Computed values

With GGA-PBE, we obtain for a sheet of FeCoTe2 (remark: doubtful) a work function of 3.91 eV.
With rev-vdW-DF2, we obtain for Ge2BiSb3Te8 in R3m, no. 160 ((0001) plane strained biaxially by +0.75%) a volume of 31.7 Å³ per atom.
Calculations on InGaAlP3 in Cm, no. 8 (under 2 GPa) with MACE-MPA-0 (machine-learned potential) yield a volume of 22.1 Å³ per atom.
Calculations on Zn6SSe5 in R3 with SevenNet-l3i5 (machine-learned potential) (remark: without LO-TO splitting) yield a highest zone-center phonon frequency of 266 cm⁻¹.
With EAM (force field), we obtain for FeCoPt2 in F-43m, no. 216 a bulk modulus of 256 GPa.
Calculations on Ba4FeNiO8 in Pc, no. 7 ((001) plane strained biaxially by +0.75%) with GGA-PBE yield a lattice constant a of 6.168 Å, a lattice constant b of 7.766 Å, a lattice constant c of 11.44 Å, a density of 5.452 g/cm³, a mean distance to the nearest neighbour of 2.045 Å and a shortest distance from Fe to its first shell of neighbours of 1.774 Å.
With GGA-PBE, we obtain for Ga2Al3 in C2/m (-2.4% biaxial strain in the (001) plane) a lattice constant a of 9.267 Å, a lattice constant b of 2.875 Å, a lattice constant c of 7.169 Å, a density of 4.318 g/cm³, a mean distance to the nearest neighbour of 2.794 Å and a shortest distance from Ga to its first shell of neighbours of 2.786 Å.
With DFT-LDA, we obtain for antiperovskite Ca3PbO in Pm-3m a longitudinal speed of sound in a polycrystal of 4.988 km/s, a transverse speed of sound in a polycrystal of 3.120 km/s and an elastic Debye temperature of 369.3 K.
With DFT-LDA, we obtain for SiO2 in C2/m a volume of 8.9 Å³ per atom. As measured, SiO2 (P3121) has a volume of 12.58 Å³/atom (diffraction).
Calculations on ScNbO4 in Cmmm, no. 65 (uniaxial [100] strain of +0.75%) with GGA-PBE yield an energy relative to the unstrained cell of 0.836 meV/atom and a uniaxial stress, positive in tension of 3.026 GPa.
With SevenNet-l3i5 (machine-learned potential), we obtain for gamma-Si3N4 an energy relative to the P63/m structure of 147.6 meV/atom.
With GGA-PBE, we obtain for Pb2SSe in R-3m (+4.5% uniaxial strain along [0001]) a mean transverse strain of -1.427 %.
With r²SCAN, we obtain for ordered Sn0.25Si0.25Ge0.5O2 in C2/m, no. 12 (C2/m ordering, 67% unlike pairs) an energy relative to the P-1 order of -11.06 meV/atom.
With PET-OMAD-S (machine-learned potential), we obtain for ZrCoBi in F-43m (+1.5% uniaxial strain along [110]) (remark: without LO-TO splitting) a highest zone-center phonon frequency of 220 cm⁻¹.
With r²SCAN, we obtain for ordered Ta0.5Nb0.5C in R-3m, no. 166 a volume of 11.2 Å³ per atom.
Calculations on ordered In0.6Ga0.4P0.2As0.8 in Imm2, no. 44 with optB88-vdW yield a volume of 26.5 Å³ per atom.
With GGA-PBEsol, we obtain for RbMg4ScAs4 in P2/m, no. 10 a formation energy of -0.67 eV per atom.
Calculations on GaAlBP3 in Cm, no. 8 with DFT-LDA yield a density of states within about 0.4 eV of the Fermi level of 0.185 states/eV per atom.
Calculations on ZrMoN2 in P-3m1, no. 164 with PET-OMat-S (machine-learned potential) (remark: without LO-TO splitting) yield a highest zone-center phonon frequency of 531 cm⁻¹.
Calculations on ordered W0.5Mo0.5 in Cmmm, no. 65 ((010) plane strained biaxially by -1.5%) with PW91 yield a volume of 15.7 Å³ per atom.
Calculations on AgZn2GaO4 in P2/m, no. 10 (under 4 GPa) with PBE+D3 yield a calculated band gap of 0.65 eV.
Calculations on Cs2SnCdI6 in P4/m, no. 83 ((100) plane strained biaxially by -0.75%) with SevenNet-0 (machine-learned potential) yield a volume of 46.2 Å³ per atom.
With DFT-LDA, we obtain for rock-salt GaAs in Fm-3m, no. 225 a bulk modulus of 87 GPa. As measured, GaAs (F-43m) has a bulk modulus of 76 GPa (polycrystal, 298 K).
Calculations on CdO in P63/mmc, no. 194 with optB88-vdW yield a volume of 18.2 Å³ per atom. In the lab, CdO (Fm-3m) shows a volume of 12.94 Å³/atom (diffraction).